Calculated properties

According to LAK, cubic cesium lead bromide (Pm-3m, #221) has a harmonic mean of the directional hole effective masses of 0.214 m_0. In experiments on CsPbBr3 (Pnma), the hole mass is 0.26 m_e (angle-resolved photoelectron spectroscopy).
According to PBEsol, GaAl2Sb3 (I-4m2, #119) (+0.5% axial strain in the [001] direction) has a mean atomic volume of 29.1 Å³/atom.
According to PW91, Ta3Si3C5 (Cm, #8) (+3% biaxial strain parallel to (001)) has an electronic density of states near the Fermi level (within about 0.4 eV) of 0.225 states/eV per atom.
According to PBEsol, Cu2FeSSe2 (P3m1, #156) (+1% axial strain in the [11-20] direction) has a mean transverse strain ε_trans of -0.373 %.
According to PBE, Ti4C3N (Pm-3m, #221) (at the lattice parameters of Zr4C3N) has an electronic density of states near the Fermi level (within about 0.2 eV) of 0.293 states/eV per atom.
At the MACE-MPA-0 (machine-learned potential) level, ordered In0.75Ga0.25P (Cm, #8) shows an enthalpy of formation of -0.26 eV/atom.
At the PBE level, rhodium shows an elastic constant C44 of 181.8 GPa. Experiment gives it a C44 of 184 GPa (fcc, 300 K).
According to r²SCAN, ordered Hf0.25Ti0.75N (Cmmm, #65) (+1% biaxial strain parallel to (100)) has a d_max from Ti to its first coordination shell of 2.182 Å and a (100) out-of-plane strain of -0.597 %.
According to WC, In2AlPSb2 (I-4m2) has an enthalpy of formation of -0.12 eV/atom.
According to LDA (VWN), B2 CoFe (at 6 gigapascals) has an electronic density of states near the Fermi level (within about 0.2 eV) of 0.824 states/eV per atom, a spin polarization near the Fermi level of -68.17 % and a maximum site-projected spin moment of 2.623 Bohr magnetons. In the lab, CoFe (CuZn type, Pm-3m) at ambient pressure shows an ordered moment of 3 μB (for Fe, ordered state).
At the PBE level, ordered Hf0.25Ti0.75O2 (Cm, #8) (+1.2% biaxial strain parallel to (001)) shows a computed electronic band gap of 1.93 eV.
At the PBE level, MgSnN2 (P3m1) (+0.8% biaxial strain in the (11-20) plane) shows a mean atomic volume of 14.6 Å³/atom.
According to PBE+U, Sr2InVO5 (Ima2, #46) has a lattice constant a of 15.54 Å, a b-axis lattice constant of 6.118 Å and a lattice parameter c of 5.854 Å.
At the HSE06 level, SnCdSe2 (P3m1, #156) (at the lattice parameters of PbCdSe2) shows a computed minimum vertical band gap of 1.964 eV.
According to PBE, ordered CsI0.5Br0.5 (Fm-3m, #225) (+1.6% biaxial strain parallel to (001)) has a mean atomic volume of 48.9 Å³/atom.
According to PBE+D3(BJ), 2H-tungsten diselenide (+3.6% biaxial (0001) strain at constant perpendicular cell length) (remark: doubtful) has a static dielectric constant κ of 13.4. When unstrained WSe2 (P63/mmc) is measured, the static permittivity is 9 (along c).
At the PBEsol level, FePdNiPt (P4/mmm) (+2.4% biaxial strain in the (001) plane) shows a mean atomic volume of 13.3 Å³/atom.
At the PBE+D3(BJ) level, ordered WSe0.25Te1.75 (Pm, #6) (+3% biaxial (001) strain at constant perpendicular cell length) (remark: doubtful) shows a total energy per atom referenced to zero strain of 25.39 meV atom⁻¹.
According to MACE-MPA-0 (machine-learned potential), CuInC2O6 (R-3, #148) (remark: without LO-TO splitting) has a highest optical phonon frequency at Γ of 1331 cm⁻¹.
At the PW91 level, YGa2Al3N6 (P3m1, #156) shows an effective mass of electrons of 0.23 m_0.
According to PBE, TiNbO4 (P-4m2, #115) (at 6 gigapascals) has an electronic density of states near the Fermi level (within about 0.2 eV) of 0.696 states/eV per atom, a spin polarization near the Fermi level of 88.60 % and a maximum site-projected spin moment of 0.364 Bohr magnetons.
According to r²SCAN, TiN (Fm-3m) (on the lattice of InN) (remark: without LO-TO splitting) has a highest optical phonon frequency at Γ of 197 cm⁻¹.
According to PBE, epsilon-iron (+2.25% biaxial (10-10) strain at constant perpendicular cell length) (remark: doubtful) has a mean nearest-neighbour distance of 2.446 Å, a min. Fe–1NN distance of 2.446 Å and a d_max from Fe to its first coordination shell of 2.514 Å.
According to PET-OMat-S (machine-learned potential), half-Heusler NbFeBi (F-43m, #216) has an enthalpy of formation of 0.08 eV/atom.